Computed values

In experiments on SnS2 (P-3m1), the highest zone-centre phonon is 339 cm⁻¹ (single crystal, room-temperature far-infrared reflectivity). We ran HSE06+D3(BJ) on SnS2 (space group R-3m, no. 166) (remark: without LO-TO splitting) and found that its highest optical phonon frequency at Γ is 377 cm^-1.